Computed values

ScLuF<sub>6</sub> [Fm-3m] by r2SCAN -> calculated minimum direct band gap 6.74 eV
AlBe<sub>2</sub>CuSe<sub>4</sub> [I-42m] by HSE06 -> calculated minimum direct band gap 3.09 eV
SrLi<sub>2</sub>SiS<sub>4</sub> [I-42m] by HSEsol -> calculated minimum direct band gap 3.63 eV, crystal density 2.70 g cm⁻³, E<sub>hull</sub> (compound itself excluded from the hull) -31 meV per atom; vs lab value: band gap 3.94 eV (powder, 295 K, diffuse reflectance), density 2.661 g/cm³ (tetragonal, X-ray density)
ZrTh<sub>2</sub>O<sub>6</sub> [Immm] by HSE06 -> calculated minimum direct band gap 5.31 eV
ScOF [P213] by r2SCAN -> calculated minimum direct band gap 5.37 eV
ZnSr<sub>2</sub>TeO<sub>6</sub> [I4/m] by HSE06 -> calculated minimum direct band gap 3.51 eV; vs lab value: ZnSr2TeO6 (C2/m): band gap 4.14 eV (powder, 298 K, diffuse reflectance)
Y2CuTe3Cl [P3m1] by HSE06 -> calculated minimum direct band gap 1.77 eV
LuRbO<sub>2</sub> [R-3m] by r2SCANh -> calculated minimum direct band gap 5.01 eV, crystal density 7.50 g cm⁻³, E<sub>hull</sub> (compound itself excluded from the hull) -103 meV per atom; vs lab value: density 7.6 g/cm³